First-principles data

With PBEsol, we obtain for CoNiSiS4 (Cm) a density of 4.202 g/cm³, a mean distance to the nearest neighbour of 2.196 Å, a lattice constant a of 11.60 Å, a lattice constant b of 3.313 Å, a lattice constant c of 5.769 Å and a β of the conventional cell of 102.4 °.
Calculations on In5AlN6 (R3) (biaxially strained by -2.4% in the (0001) plane) with PET-OMAD-S (machine-learned potential) yield an energy relative to the unstrained cell of 14.71 meV/atom and a mean in-plane stress, positive in tension of -6.847 GPa.
With MACE-MPA-0 (machine-learned potential), we obtain for Hf2Ta3O10 (C2/m) a shear modulus (Hill average) of 81.68 GPa, a Young's modulus (Hill average) of 223.9 GPa, a Poisson's ratio (Hill average) of 0.371, a longitudinal speed of sound in a polycrystal of 5.996 km/s, a transverse speed of sound in a polycrystal of 2.718 km/s and an elastic Debye temperature of 415.2 K.
With PBE, we obtain for ZrTi2Zn2Sn2 (Fmmm) (biaxially strained by -2% in the (010) plane) a lattice constant a of 5.485 Å, a lattice constant b of 9.673 Å, a lattice constant c of 9.584 Å, a density of 7.252 g/cm³, a mean distance to the nearest neighbour of 2.716 Å and a shortest distance from Ti to its first shell of neighbours of 2.742 Å.
With PBE, we obtain for AuCuIn4 (I422) (remark: doubtful: it includes the strain energy of another functional's geometry) a formation energy of -0.07 eV/atom.
With SCAN, we obtain for alpha-MoB2 (P6/mmm) a density of states within about 0.2 eV of the Fermi level of 0.460 states/eV per atom and a mean Fermi velocity of 6.941 10⁵ m/s.
With revPBE, we obtain for Al2AsSb (P-4m2) (+1% biaxial strain in the (001) plane) an electron effective mass of 0.10 m_e.
Calculations on rock-salt LaBi with PBEsol yield a bulk modulus of 52 GPa. Measurements on it find a bulk modulus of 52 GPa (rock salt (B1), powder, high-pressure synchrotron XRD).
Calculations on ordered Cs0.75Rb0.25 (Fm-3m) (biaxially strained by +1% in the (111) plane) with r²SCAN yield a density of states within about 0.2 eV of the Fermi level of 0.992 states/eV per atom and a mean Fermi velocity of 4.738 10⁵ m/s.
With MACE-MPA-0+D3(BJ) (machine-learned potential), we obtain for W2S3Se (P3m1) a volume of 18.5 Å³/atom.
With HSE06, we obtain for BaPbSn2O6 (Amm2) (biaxially strained by +1% in the (001) plane) a computed smallest direct gap of 3.187 eV.
With MACE-MPA-0 (machine-learned potential), we obtain for AuCu3In4 (P3m1) (remark: without LO-TO splitting) a highest zone-center phonon of 192 cm-1.